DFT results

DFT-PBE predicts that InAlN2(11-20) surface (R3m, rhombohedral) (6.7-Å-thick slab) has a surface energy of 1.4 J/m².
DFT (LDA) gives the (11-20) surface of TlGaPAs (R3m) (8.3 Å film) a computed smallest direct gap of 0.835 eV.
PW91 predicts that La3CuGeSe7 (P63, hexagonal) (remark: doubtful: it includes the strain energy of another functional's geometry) has an energy of formation of -1.4 eV per atom.
DFT-PBEsol gives the (0001) surface of hcp Li (P63/mmc) (10.2 Å film) (remark: doubtful: it includes the strain energy of another functional's geometry) a surface energy of 0.5 J/m².
DFT-PBEsol predicts that a (110) slab of sodium nitrite (NaNO2) (Imm2, orthorhombic) (5.9-Å-thick slab) has a surface energy of 0.1 J/m².
DFT-PBEsol predicts that the (10-11) surface of Au4Ag (R-3m) (5.0 Å film) has a mean distance to the nearest neighbour of 2.752 Å, a distance between the film's outermost nuclei of 4.372 Å and a shortest distance between two atoms of 2.743 Å.
DFT-PBE gives 2H-silicon carbide a volume of 11 Å³ per atom. In the lab, it shows a volume of 10.34 Å³/atom (diffraction).
PET-OMat-S+D3(BJ) (machine-learned potential) gives a neutral Se-on-S antisite (site 1 of 3) in Mo4S3Se3Te2 (P3m1) (36-atom cell, from the pure elements) a defect formation energy of 0.4 eV.